Computed values

PBE+U gives orthorhombic Bi₂Co₂Al₂O₉ (Pbam) a largest atomic spin magnetic moment of 0.000 μ_B. HSE06@PBE predicts that a sheet of InSe (+0.75% biaxial strain in its plane) has a computed direct band gap of 1.932 eV. DFT (PBEsol) gives monoclinic LiAg₇O₄ (C2/m) a mean atomic volume of 16.5 Å^3/atom. HSEsol predicts that ScInAl4N6 (Cm) (+1.5% biaxial strain in the (010) plane) has a computed direct band gap of 4.110 eV. SevenNet-0 (machine-learned potential) gives tetragonal LaYGa₂O₆ (P4/mmm) a mean atomic volume of 11.6 Å^3/atom. WC predicts that monoclinic HfZr₂TiO₈ (Pm) (+3% biaxial (001) strain at constant perpendicular cell length) has a computed bandgap of 3.14 eV. DFT-LDA predicts that tiemannite (HgSe) has a mean atomic volume of 28.0 Å^3/atom. As measured, it has a volume of 28.07 Å³/atom (diffraction). DFT (PBEsol) gives CaRu2PAs (I4mm) a computed bandgap of 0.00 eV. r²SCAN+rVV10 gives orthorhombic ordered Zr₀.₂₅Hf₀.₇₅O₂ (Cmmm) a mean atomic volume of 12.6 Å^3/atom. DFT-LDA gives L12 ScAl₃ (P = 12 GPa) a density of electronic states g(E) within roughly 0.2 eV on either side of the Fermi level of 0.290 states/eV per atom and an avg. Fermi velocity vF of 7.822 10⁵ m/s. r2SCAN meta-GGA predicts that cubic Cu₂AgSn (Fm3̄m) ((001) biaxial strain, ε = +2.25%) has a mass per unit volume of 9.348 g/cm3, a mean distance to the closest neighbouring atom of 2.735 Å, a distance from silver to the closest atom in its first coordination shell of 2.735 Å, a longest Ag bond length in the first coordination shell of 2.735 Å and a strain perpendicular to the (001) plane of -4.074 %. DFT (PBEsol) gives hexagonal ordered MnSe₀.₅Te₀.₅ (P6̄m2) a frequency of the lowest Γ-point optical mode (negative values denote imaginary frequencies) of 97.92 cm⁻¹. DFT (PBEsol) gives Mo2ZrTiN4 (Pmm2) a density of electronic states g(E) within roughly 0.2 eV on either side of the Fermi level of 0.517 states/eV per atom. PBE+D3(BJ) gives orthorhombic NbW₃Se₈ (Imm2) a mean atomic volume of 20.1 Å^3/atom. PBE+SOC gives tetragonal Sn₃PbSe₂Te₂ (I4/mmm) ((001) biaxial strain, ε = +3%) a mean atomic volume of 32.6 Å^3/atom. DFT (PBE) gives a two-dimensional crystal of ordered Sn₀.₅Ge₀.₅Se (under an in-plane biaxial strain of +4.8%) a directionally averaged hole effective mass (harmonic mean) of 0.596 mₑ, a strain energy of 24.71 meV/atom and an average in-plane stress (tensile positive) of 1.587 N/m.